{"formula": "tetragonal SrTiO3", "sg": "I4/mcm", "case": "Au substituting for Ti, 1 in 8", "xc": "DSH", "calculated largest gap near EF [eV]": 0.898, "calculated energy of the lowest unoccupied state relative to the highest occupied state [eV]": 0.000, "measured": "undoped SrTiO3 (I4/mcm): band gap = 3.2 eV (single crystal, 4.2 K, spectroscopic ellipsometry)"}
{"formula": "Al5P4As", "sg": "Cm", "xc": "r²SCAN+D4", "calculated largest gap near EF [eV]": 1.819, "calculated energy of the lowest unoccupied state relative to the highest occupied state [eV]": 1.819}